DFT results

- CdI2-type hafnium disulfide, nanosheet, 4 ML: PBE+D3(BJ) ionisation energy 6.3 eV
- ordered HfS0.5Se1.5 (Pm), nanosheet, 1-layer: DFT (LDA) ionisation energy 5.9 eV
- CdSnPAs(11-20) surface (R3m), 8.5 Å thick layer: DFT-PBEsol ionisation energy 4.9 eV
- BN (F-43m), (110) surface, 3.8 Å film: revTPSS ionisation energy 6.3 eV
- chalcopyrite-type zinc tin antimonide(110) surface, 6.7 Å thick layer: HSEsol ionisation energy 4.9 eV
- ordered Sn0.25Si0.25Ge0.5(11-20) surface (R3m), 4.1 Å layer with hydrogen surface passivation: DFT-PBEsol ionisation energy 5.0 eV
- chalcopyrite copper indium diselenide(110) surface (I-42d), 4.1 Å thick layer: DFT (LDA) ionisation energy 5.6 eV; vs measured: CuInSe2 (I-42d): ionisation energy = 5.65 eV (single crystal, (011) face, photoelectron spectroscopy)
- ScSbSeTe2 (R3m), nanosheet, 2 ML: rVV10 (remark: doubtful) ionisation energy 4.5 eV
- ordered In0.5Ga0.5P(11-20) surface (P3m1), 8.0 Å thick layer: DFT-r2SCAN ionisation energy 5.6 eV
- InAlAsSb (R3m), (11-20) surface, 6.5 Å film: PBE+D3 ionisation energy 4.8 eV
- ordered InSe0.5S0.5 (P3m1), nanosheet, 2 ML: PBE+D3(BJ) ionisation energy 5.7 eV
- Ge2SbScSe5 (P3m1), nanosheet, 1-layer: DFT (LDA) (remark: doubtful) ionisation energy 5.2 eV
- rutile (titanium dioxide), (110) slab, 13.0 Å thick layer: DFT-PBE ionisation energy 7.4 eV; vs measured: ionisation energy = 8 eV ((110) face)
- NaAgClBr(11-20) surface (R3m), 4.1 Å thick layer: DFT (LDA) ionisation energy 6.0 eV
- MoSeS (C2/m), sheet, 1 layer: DFT (LDA) ionisation energy 5.6 eV
- GaTeCl (Pnnm), sheet, 1 layer: HSE06@PBE ionisation energy 7.0 eV
- HfO2 (hafnia) (C2/m), (100) slab, 18.9 Å thick layer: PBE0@PBE ionisation energy 7.3 eV
- tungstenite (tungsten disulfide) (P63/mmc), nanosheet, 1-layer: r²SCAN+D3(BJ) ionisation energy 5.9 eV; vs measured: WS2 (R3m): ionisation energy = 5.74 eV (film, 1 layer)
- CaPbTe2(11-20) surface (R-3m), 9.0 Å thick layer: DFT-PBE ionisation energy 4.7 eV
- InGaNSb(11-20) surface (R3m), 3.9 Å thick layer: DFT-PBE ionisation energy 4.9 eV
- HgS (P63mc), (10-10) surface, 3.7 Å film: DFT-PBE ionisation energy 5.5 eV; vs measured: HgS (phase not stated): ionisation energy = 5.9 eV (photoelectric threshold)
- wurtzite zinc sulphide(10-10) surface, 9.8 Å thick layer: DFT-r2SCAN ionisation energy 6.2 eV; vs measured: ZnS (phase not stated): ionisation energy = 7.5 eV (photothreshold)
- ordered Ga0.75Al0.25As(010) surface (Cm), 4.0 Å thick layer: DFT-PBE ionisation energy 5.5 eV
- orthorhombic tridymite (SiO2) (C2221), (110) surface, 13.1 Å film: DFT-PBEsol ionisation energy 7.0 eV; vs measured: SiO2 (amorphous): ionisation energy = 9.4 eV
- ordered AlP0.6As0.4(100) surface (Imm2), 7.9 Å thick layer: rSCAN ionisation energy 5.9 eV
- 3R-molybdenum ditelluride, nanosheet, 2 ML: DFT-r2SCAN (remark: doubtful) ionisation energy 5.0 eV; vs measured: MoTe2 (P63/mmc): ionisation energy = 4.9 eV ((0001) face, photoemission)
- ordered GeTe0.5Se0.5, nanosheet: DFT (LDA) ionisation energy 4.6 eV
- CaHfO2F2(11-20) surface (R3m), 5.5 Å thick layer: HSE06@PBE ionisation energy 8.2 eV
- SnGe (F-43m), (110) surface, 11.0 Å film, hydrogen-capped: DFT-PBEsol ionisation energy 4.4 eV
- ordered Cd0.5Zn0.5Se(11-20) surface (P3m1), 8.3 Å thick layer: DFT-PBEsol ionisation energy 5.8 eV
- ordered Mg0.5Zn0.5Se(11-20) surface (R3m), 8.1 Å thick layer: DFT-r2SCAN ionisation energy 6.2 eV
- Ga2Te5 (I4/m), (100) surface, 7.9 Å film: DFT-PBEsol ionisation energy 5.3 eV